Simulation summary

Compound & Space group & Functional & Average volume per atom [Å3/atom] & observed \\
\hline
BaBe$_{2}$(BO$_{3}$)$_{2}$ & C2/c & r²SCAN & 11.0 & BaBe2(BO3)2 (Fddd): volume = 10.89 Å³/atom (diffraction) \\
KLi$_{4}$Br$_{5}$ & I$\bar{4}$ & r²SCAN+rVV10 & 27.8 & - \\
Mg4Mn5V6O24 & I-4 & r²SCAN+U & 11.8 & - \\
CsCuH$_{2}$ & C2/c & r²SCAN & 19.5 & - \\
Mg$_{3}$MnNi$_{2}$ & Fd$\bar{3}$m & r²SCAN & 15.7 & - \\
ScGeSi & Cmcm & r²SCAN+rVV10 & 17.4 & - \\
Rb$_{3}$YF$_{6}$ & P$\bar{3}$1c & r²SCAN & 23.5 & Rb3YF6 (I4/mmm): volume = 20.16 Å³/atom (diffraction) \\
NiCoO(PO4) & C2/c & r²SCAN+rVV10 & 10.0 & - \\
LuScCd & P63/mmc & r²SCAN & 24.3 & - \\
MgP$_{2}$H$_{4}$ & P$\bar{4}$m2 & r²SCAN & 18.2 & - \\
NiTcF$_{6}$ & R$\bar{3}$ & r²SCAN+U & 12.4 & - \\
Na2AuBi & Cmme & r²SCAN+rVV10 & 27.1 & - \\
Rb$_{3}$(OH)$_{3}$·2H$_{2}$O & Pm & GGA-PBEsol & 13.6 & - \\
LiGaSi$_{2}$N$_{4}$ & Cmc2$_{1}$ & HSE & 9.8 & - \\
MoIrSi & Pnma & GGA-PBE & 14.3 & - \\
KTiBr$_{5}$ & R32 & r²SCAN+rVV10 & 31.1 & - \\